compound  symmetry  case  method  remark  result  experimental value
monoclinic HfZrN2  C2/m  -  DFT-PBEsol  doubtful: it includes the strain energy of another functional's geometry  ΔE_f -1.96 eV per atom  -
L10 NiMn  P4/mmm  -  DFT-PBE  -  volume per atom 12.4 Å³ per atom  volume 11.89 Å³/atom (diffraction)
tetragonal CrNbO4 (chromium niobate)  I-4m2  (100) slab, 7.7 Å film  DFT (LDA)  -  magnetic moment per atom 0.50 Bohr magnetons per atom  -
orthorhombic Hf3WO8  Cmmm  (010) slab, 6.9 Å film  MACE-MPA-0 (machine-learned potential)  -  surface energy per unit area 0.80 J/m^2  -